{"compound": "hexagonal YIrB", "space_group": "No. 194", "method": "DFT-r2SCAN", "mean atomic volume [Å3/atom]": 16.5}
{"compound": "tetragonal BaBe2As2", "space_group": "No. 140", "method": "DFT-r2SCAN", "mean atomic volume [Å3/atom]": 23.7}
{"compound": "triclinic MnIrF6", "space_group": "No. 2", "method": "r2SCAN+U", "mean atomic volume [Å3/atom]": 13.2}
{"compound": "rhombohedral Ba6Ho3AlO12", "space_group": "No. 148", "method": "DFT-HSE06", "mean atomic volume [Å3/atom]": 16.7}
{"compound": "Y2BrCl5", "space_group": "Pm", "method": "r2SCAN+rVV10", "mean atomic volume [Å3/atom]": 24.4}
{"compound": "SrAgPb", "space_group": "P-6m2", "method": "DFT-r2SCAN", "mean atomic volume [Å3/atom]": 28.7}
{"compound": "KMgP3O9", "space_group": "R3", "measured": "KMgP3O9 (P-6c2): volume = 13.19 Å³/atom (diffraction)", "method": "DFT-r2SCAN", "mean atomic volume [Å3/atom]": 15.0}
{"compound": "Ruddlesden-Popper K3Zn2F7", "measured": "volume = 14.60 Å³/atom (diffraction)", "method": "DFT-r2SCAN", "mean atomic volume [Å3/atom]": 14.4}
{"compound": "orthorhombic La2GaSn2", "space_group": "No. 26", "method": "DFT-r2SCAN", "mean atomic volume [Å3/atom]": 29.3}
{"compound": "BaCuAl4Ge2", "space_group": "P4/mmm", "method": "DFT-r2SCAN", "mean atomic volume [Å3/atom]": 20.6}
{"compound": "hexagonal CaMg2(SO4)3", "space_group": "No. 176", "method": "DFT-r2SCAN", "mean atomic volume [Å3/atom]": 12.3}
{"compound": "Hf2BSe MAX phase", "method": "DFT-r2SCAN", "mean atomic volume [Å3/atom]": 16.9}
{"compound": "Gd2MgSiO6", "space_group": "P21/c", "method": "DFT-PBE", "mean atomic volume [Å3/atom]": 10.8}
{"compound": "Ag2MoO4", "space_group": "Fd-3m", "measured": "volume = 14.45 Å³/atom (298 K, diffraction)", "method": "DFT-PBE", "mean atomic volume [Å3/atom]": 15.0}
{"compound": "orthorhombic MnN", "space_group": "No. 66", "method": "DFT-r2SCAN", "mean atomic volume [Å3/atom]": 10.8}
{"compound": "monoclinic Al2O3", "space_group": "No. 12", "measured": "Al2O3 (R-3c): volume = 8.53 Å³/atom (diffraction)", "method": "r2SCAN+U", "mean atomic volume [Å3/atom]": 9.2}
{"compound": "rhombohedral Mg2ScCr3Se8", "space_group": "No. 166", "method": "DFT-r2SCAN", "mean atomic volume [Å3/atom]": 22.7}
{"compound": "monoclinic Ra2BiTaO6", "space_group": "No. 8", "method": "DFT-HSE06", "mean atomic volume [Å3/atom]": 16.5}
{"compound": "tetragonal DyO(OH)", "space_group": "No. 113", "method": "DFT-r2SCAN", "mean atomic volume [Å3/atom]": 10.4}
{"compound": "monoclinic Ag2HgS2", "space_group": "No. 15", "measured": "Ag2HgS2 (P21/c): volume = 20.34 Å³/atom (diffraction)", "method": "r2SCAN+rVV10", "mean atomic volume [Å3/atom]": 24.0}
{"compound": "monoclinic NaB2F7", "space_group": "No. 5", "method": "DFT-r2SCAN", "mean atomic volume [Å3/atom]": 13.7}
{"compound": "trigonal KLiMg2H6", "space_group": "No. 149", "method": "DFT-HSE06", "mean atomic volume [Å3/atom]": 14.6}
{"compound": "rhombohedral TlCaF3", "space_group": "No. 161", "method": "DFT-HSE06", "mean atomic volume [Å3/atom]": 18.0}
{"compound": "CeFeB4", "space_group": "Cmmm", "method": "DFT-r2SCAN", "mean atomic volume [Å3/atom]": 10.1}